Simulation summary

Within r2SCANh, calcite-type gallium orthoborate is found to have a calculated energy gap of 6.14 eV.

Within RPBE, MnPS3 in C2/m (remark: it relaxed far from the starting structure) is found to have a calculated energy gap of 1.55 eV. When it is measured, the band gap is 2.94 eV (layered MPS3 structure, 5 K, optical).

Within r2SCAN+D3, antigorite m = 17 (Mg48Si34O85(OH)62) is found to have a calculated energy gap of 5.17 eV.

Within r2SCAN+rVV10, ferruccite (sodium borofluoride) is found to have a calculated energy gap of 9.15 eV.

Within HLE17, ZnSe (zinc monoselenide) (structure relaxed at the r²SCAN level) is found to have a calculated energy gap of 2.20 eV. Experimentally, it has a band gap of 2.6 eV (0 K).

Within B3LYP, CaI2 (calcium diiodide) in P-3m1 (remark: it relaxed far from the starting structure) is found to have a calculated energy gap of 5.51 eV. Measurements on CaI2 (P-3m1) find a band gap of 6.0 eV.

AgAlTe2 in I-42d was studied in r2SCAN0, where its calculated energy gap equals 3.10 eV. Experiment gives it a band gap of 2.35 eV (chalcopyrite).

Within MS2, Ba3Ho2P4S16 in Pbcn (remark: 4f levels left out) is found to have a calculated energy gap of 2.83 eV.